DFT results

When LuLiTe2 [#166] is calculated with r2SCAN-L, the average volume per atom is 27.5 Å^3/atom. We ran SevenNet-l3i5 (machine-learned potential) on KSrP [F-43m] and found that its isotropic shear modulus μ (Hill approximation) is 11.49 GPa, its Hill-averaged Young's modulus is 30.12 GPa, its C11 is 49.66 GPa, its C12 is 14.98 GPa, its C44 is 8.67 GPa and its Poisson's ratio (Hill) is 0.311. When Sn2Pb3S3Se2 [#160] (at a pressure of 1 GPa) is calculated with DFT (PBEsol), the lowest optical phonon frequency at Γ (imaginary shown as negative) is 36.18 cm-1. When Cu2CdSnS2Te2 [Fmm2] is calculated with r2SCAN meta-GGA (remark: doubtful: the gap is so narrow that the bands may be crossed or inverted), the calculated E_gap is 0.03 eV. When ordered In0.8Ga0.2As [#82] is calculated with PET-MAD-S 1.6 (machine-learned potential), the C44 is 37.79 GPa, the Poisson's ratio (Hill) is 0.288, the empirically predicted hardness H_V is 4.208 GPa, the v_L (polycrystal) is 4.120 km/s, the polycrystalline shear wave velocity is 2.248 km/s and the elastic Debye temperature θ_D is 248.2 K. We ran SG4 on CsScBiH [P3m1] and found that its ΔH_f is -0.31 eV atom⁻¹. We ran TM on CdCsSb [#194] and found that its calculated lowest direct band-gap energy E_dir is 0.319 eV. When ilmenite-type NbNaO3 is calculated with DFT (PBEsol), the average volume per atom is 12.8 Å^3/atom. In the lab, it shows a volume of 12.83 Å³/atom (diffraction).